| compound | space group | case | experiment | theory | V/N [Å³ per atom] |
|---|---|---|---|---|---|
| InAlPAs | Pmm2 | (001) plane strained biaxially by -1% | - | r²SCAN+D4 | 23.7 |
| zinc-blende AlSb | - | - | volume = 28.86 Å³/atom (diffraction) | PBEsol | 29.3 |
| B20 CoSi | P213 | at a pressure of 4.5 GPa | - | PET-OMAD-S (machine-learned potential) | 10.3 |
| LuNi2 Laves phase | - | - | volume = 14.69 Å³/atom (diffraction) | PET-OMAD-S (machine-learned potential) | 14.2 |
| NiAs-type TiAs | - | - | - | r²SCAN | 17.6 |
| ZrGeO4 | I41/a | - | volume = 10.41 Å³/atom (diffraction) | LDA | 10.1 |
| Ta3Ni | Pm-3m | - | - | MACE-MPA-0 (machine-learned potential) | 15.9 |
| Rb | Im-3m | at a pressure of 4 GPa | Rb (Im-3m) at ambient pressure: volume = 88.23 Å³/atom (77 K, diffraction) | PET-OMAD-S (machine-learned potential) | 48.3 |
| SrCd2As2 | P-3m1 | - | - | LDA | 24.2 |
| ferroselite (FeSe2) | - | uniaxial [001] strain of -1% | unstrained FeSe2 (Pnnm): volume = 16.52 Å³/atom (198 K, diffraction) | LDA | 15.4 |
| SrGaSiH | P3m1 | (0001) plane strained biaxially by +3.6% | unstrained SrGaSiH (P3m1): volume = 19.00 Å³/atom (diffraction) | PBEsol | 18.8 |
| cubic Li3Bi | Fm-3m | - | - | PBE | 19.0 |
| B1 TaC | - | (001) plane strained biaxially by +1% | unstrained TaC (Fm-3m): volume = 11.04 Å³/atom (diffraction) | PBEsol | 11.1 |
| ZrWGe2 | P-6m2 | - | - | r²SCAN+rVV10 | 18.4 |
| NbAs | I41md | at a pressure of 2.5 GPa | NbAs (I41md) at ambient pressure: volume = 17.39 Å³/atom (diffraction) | PBE | 17.4 |
| ZrC2 | P6/mmm | - | - | PBE | 9.9 |
| CsCl-type LaIn | Pm-3m | - | - | PET-OMAD-S (machine-learned potential) | 29.3 |
| TaC2 | P6/mmm | - | - | PBEsol | 8.9 |
| In3NAs2 | I-4m2 | - | - | PET-OMAD-S (machine-learned potential) | 23.3 |
| In2NSb | P-4m2 | - | - | TPSS | 24.4 |
| NaZnSb | P4/nmm | (001) plane strained biaxially by +1% | unstrained NaZnSb (P4/nmm): volume = 24.61 Å³/atom (diffraction) | PBEsol | 24.1 |
| B2NAs | P-4m2 | - | - | rev-vdW-DF2 | 9.7 |
| fcc Ag | - | - | volume = 17.06 Å³/atom (diffraction) | PBE+D3(BJ) | 16.9 |
| C15 ZrMo2 | Fd-3m | at 5 GPa | ZrMo2 (Fd-3m) at ambient pressure: volume = 17.92 Å³/atom (diffraction) | vdW-DF-C09 | 17.5 |